First-principles data

| Compound | Space group | System | Functional | Cell volume per atom [A^3/atom] | lab value |
|---|---|---|---|---|---|
| Hf2ScKO6 | No. 38 | - | GGA-PBEsol | 13.7 | - |
| NbPbS2 | P63/mmc | - | GGA-PBEsol | 21.3 | - |
| Sn2Cu5Pd | No. 6 | -0.5% [100] uniaxial strain | GGA-PBEsol | 14.2 | - |
| Heusler SnFe2Ti | - | -1.6% (001) biaxial strain | r²SCAN | 13.2 | unstrained SnFe2Ti (Fm-3m): volume 14.01 Å³/atom (diffraction) |
| CoPt2Ni | P3m1 | +3% biaxial strain in the (0001) plane | PET-OMat-S (machine-learned potential) | 14.0 | - |
| NbZrCN | No. 123 | - | PET-OMat-S (machine-learned potential) | 11.8 | - |
| SnHfO4 | No. 164 | -2% (0001) biaxial strain | LDA | 12.6 | - |
| AgAuPd2 | No. 225 | - | PET-MAD-S 1.6 (machine-learned potential) | 16.4 | - |